DSH gives aluminium nitride (R3m, No. 160) (+1.6% strain applied along the [0001] axis) a computed smallest direct gap of 6.448 eV. Measurements on AlN (F-43m) find a smallest direct gap of 5.93 eV (film, spectroscopic ellipsometry).
r²SCAN gives Pb5HgSe4Te2 (P-6m2, No. 187) (remark: without LO-TO splitting) a top optical phonon of 162 cm-1.
evGW0@PBEsol predicts that HfPt4S10 (C2/m) has a computed smallest direct gap of 1.758 eV.
vdW-DF2 predicts that Ti4SiO (P2/m, No. 10) has a lowest optical phonon at the zone centre (negative if imaginary) of -40.07 cm⁻¹.